- orthorhombic Al1 Ga1 Pd1 Ru1 (space group Pmmm, orthorhombic): DFT (PBEsol) (remark: without LO-TO splitting) highest-frequency Γ mode without LO–TO splitting 306 1/cm
- GaAs (space group P42/mnm), +2.4% biaxial strain in the (001) plane: PET-OMat-S (machine-learned potential) (remark: without LO-TO splitting) highest-frequency Γ mode without LO–TO splitting 254 1/cm [experiment: unstrained GaAs (F-43m): highest zone-centre phonon = 269.1 cm⁻¹ (polycrystal, 295 K, micro-Raman)]
- orthorhombic Li1 Pd5 (space group Cmmm, orthorhombic): DFT (PBEsol) (remark: without LO-TO splitting) highest-frequency Γ mode without LO–TO splitting 375 1/cm
- monoclinic Mn1 S4 Sn1 (space group P2/m, monoclinic): r2SCAN+rVV10 (remark: without LO-TO splitting) highest-frequency Γ mode without LO–TO splitting 357 1/cm
- orthorhombic Ag1 S3 Sc1 Sr1 (space group Cmcm, orthorhombic), with the lattice vectors of SrScAgSe₃: r2SCAN meta-GGA (remark: without LO-TO splitting) highest-frequency Γ mode without LO–TO splitting 287 1/cm
- orthorhombic B2 Cr1 V1 (space group Amm2, orthorhombic): HSE12s (remark: without LO-TO splitting) highest-frequency Γ mode without LO–TO splitting 806 1/cm
- FeB-type titanium monosilicide, sheared by +1.12% between the [100] and [010] axes: DFT (PBEsol) (remark: without LO-TO splitting) highest-frequency Γ mode without LO–TO splitting 466 1/cm
- SO2 (space group P212121), at 2 GPa: rVV10 (remark: without LO-TO splitting) highest-frequency Γ mode without LO–TO splitting 1231 1/cm [experiment: SO2 (Aea2) at ambient pressure: highest zone-centre phonon = 1322 cm⁻¹ (infrared absorption)]
- rhombohedral Cd7 Se6 Te1 (space group R3m, rhombohedral): r2SCAN meta-GGA (remark: without LO-TO splitting) highest-frequency Γ mode without LO–TO splitting 199 1/cm
- monoclinic As1 Co2 S2 Sb1 (space group P2₁, monoclinic), +3% [001] uniaxial strain: HISS (remark: without LO-TO splitting) highest-frequency Γ mode without LO–TO splitting 410 1/cm
- trigonal Al1 N3 Sc2 (space group P-3m1, trigonal): r2SCAN meta-GGA (remark: without LO-TO splitting) highest-frequency Γ mode without LO–TO splitting 718 1/cm
- tetragonal Al1 Ir3 Pb2 (space group P4/mmm, tetragonal), with the lattice vectors of Ir₃Ga₂Al: DFT (PBEsol) (remark: without LO-TO splitting) highest-frequency Γ mode without LO–TO splitting 408 1/cm
- orthorhombic Cs2 Na2 Te4 Ti1 (space group C222, orthorhombic): DFT (PBEsol) (remark: without LO-TO splitting) highest-frequency Γ mode without LO–TO splitting 283 1/cm
- hexagonal N1 Se1 Ti1 Zr1 (space group P-6m2, hexagonal): MACE-MPA-0 (machine-learned potential) (remark: without LO-TO splitting) highest-frequency Γ mode without LO–TO splitting 418 1/cm
- monoclinic Ir1 P1 Sb1 (space group P2₁/c, monoclinic), (001) biaxial strain, ε = -1.5%: r2SCAN meta-GGA (remark: without LO-TO splitting) highest-frequency Γ mode without LO–TO splitting 477 1/cm
- rhombohedral Au1 Ba2 Cl1 O2 (space group R-3m, rhombohedral), (11-20) biaxial strain, ε = +1%: r2SCAN meta-GGA (remark: without LO-TO splitting) highest-frequency Γ mode without LO–TO splitting 584 1/cm